Simulation summary

YLi2RbCl6 (R-3, #148) | r²SCAN (remark: doubtful) | average electron effective mass: 2.29 mₑ
BaZn2AsSb (P4/nmm) | LDA | atomic volume: 23 A^3/atom
MnFe8Pt3 (P2/m) | GGA-PBEsol (remark: not the ground state) | a-axis lattice constant: 5.144 Å | lattice constant b: 3.780 Å | c-axis lattice parameter: 8.122 Å
GaZnCuIr(100) slab (I-4m2, #119), thickness t = 9.5 Å | HSE | calculated band-gap energy: 0.0 eV
Y2CBr2 (R-3m, #166), 2D sheet, 1-layer | rVV10 | CBM depth below vacuum: 4.9 eV
BiPdMg2(110) slab (P4/mmm, #123), thickness t = 4.6 Å | MS-PBEl | vacuum work function: 3.8 eV
Cu2Ag7(001) slab (P-1, #2), thickness t = 12.0 Å | r²SCAN | specific surface energy: 1.2 J/m²
Zr3CAs (Cmcm, #63), Si-for-As substitution (SiAs), 1 out of 6 | GGA-PBEsol | substitution energy: 0.9 eV
WZnN2(11-20) slab (P63/mmc, #194), thickness t = 4.3 Å | LDA (remark: doubtful: it includes the strain energy of another functional's geometry) | specific surface energy: 3.2 J/m²
Ir6Hf2B (Fm-3m, #225) | r²SCAN | E_f: -0.9 eV/atom
Cr2Nb (I41/amd, #141) | GGA-PBEsol | atomic volume: 13 A^3/atom [experiment: Cr2Nb (Fd-3m): volume 14.13 Å³/atom (diffraction)]
D019 Ir3W (P63/mmc, #194), Al-for-W substitution (AlW), 1 out of 6 | vdW-DF (remark: doubtful: it includes the strain energy of another functional's geometry) | substitution energy: -1.1 eV
ZnLa4Mg3 (P4/mmm, #123), neutral Zn on the La site (ZnLa) (14-fold site), 32 atoms per supercell, pure elements as reference | LDA (remark: doubtful: it includes the strain energy of another functional's geometry) | ΔE_f: 1.2 eV
Zn8VHf3 (Cm, #8), Ga-for-Zn substitution (Ga_Zn) (site 2 of 4), 1 out of 24 | vdW-DF-cx | DOS near E_F (about ±0.4 eV): 0.693 states/eV per atom | spin polarization near the Fermi level: -19.17 % | net spin magnetic moment per cell: 5.441 μ_B | maximum site-projected spin moment: 2.009 μ_B
Ag15Pd (P-6m2, #187), neutral Pd interstitial (Pd_i), periodic cell with 32 atoms | r²SCAN | DOS near E_F (about ±0.4 eV): 0.278 states/eV per atom
Ni2SrGe2(101) slab (I4/mmm, #139), thickness t = 3.8 Å | HSE (remark: doubtful) | DOS near E_F (about ±0.2 eV): 0.272 states/eV per atom
Ir3Sr5O12 (P-62m, #189), Ru-for-Ir substitution (RuIr), 1 out of 6 | r²SCAN (remark: doubtful: the cells may be in different spin or electronic states, so their differences needn't come from the stated change) | DOS near E_F (about ±0.4 eV): 0.289 states/eV per atom
Al4ZrHf (F-43m, #216), W-for-Zr substitution (WZr), 1 out of 4 | GGA-PBEsol | substitution energy: 2.3 eV
PbMgSSe (C2/m, #12) | GGA-PBEsol | calculated band-gap energy: 0.8 eV
SnPdAgZr (F-43m, #216) | GGA-PBEsol | atomic volume: 18 A^3/atom
WTi4(001) slab (P21/m, #11), thickness t = 6.9 Å | GGA-PBEsol | DOS near E_F (about ±0.2 eV): 1.685 states/eV per atom
Ga4Cu2P2SeS3 (C2, #5) | HSE | E_f: -0.6 eV/atom
Nb3TaZr4N8 (Amm2, #38), neutral interstitial O (O_i), 32 atoms per supercell, pure elements as reference | r²SCAN | ΔE_f: -0.3 eV
AgSO4 (P-1, #2), neutral O interstitial (O_i), periodic cell with 36 atoms | r²SCAN | DOS near E_F (about ±0.4 eV): 0.301 states/eV per atom
Sc2Te3 (P21/m), (010) surface, 10.1 Å film | LDA (remark: doubtful: it includes the strain energy of another functional's geometry) | specific surface energy: 0.7 J/m²
Hg2CdTe3 (Pmm2, #25), neutral Cd monovacancy (VCd), 24 atoms per supercell, pure elements as reference | LDA (remark: doubtful: it includes the strain energy of another functional's geometry) | ΔE_f: 2.5 eV
Al6Ga2Sr (P4/mmm, #123) | MS0 | DOS near E_F (about ±0.4 eV): 0.406 states/eV per atom
CsClF2 (Pnnm, #58), neutral F monovacancy (VF), periodic cell with 32 atoms | HSE | calculated HOMO-LUMO gap: 3.353 eV | net spin magnetic moment per cell: 1 μ_B | maximum site-projected spin moment: 0.465 μ_B
YLiPo2 (R-3m, #166), neutral Y monovacancy (VY), 28 atoms per supercell, pure elements as reference | SCAN (remark: doubtful: it includes the strain energy of another functional's geometry) | ΔE_f: 5.4 eV
Ni3Co3GeSi5 (Pmm2, #25) | PBEsol+DMFT | largest long-lived d-shell local moment in the paramagnetic state: 0.323 μ_B | largest instantaneous d-electron local moment: 1.367 μ_B | quasiparticle mass enhancement factor m*/m_b: 1.583
MnCa2Ge2 (C2/m, #12), neutral interstitial H (H_i), periodic cell with 30 atoms | r²SCAN | DOS near E_F (about ±0.4 eV): 0.276 states/eV per atom | net spin magnetic moment per cell: 0.016 μ_B | maximum site-projected spin moment: 3.989 μ_B
BaPdIn (C2/m) | GGA-PBEsol | atomic volume: 28 A^3/atom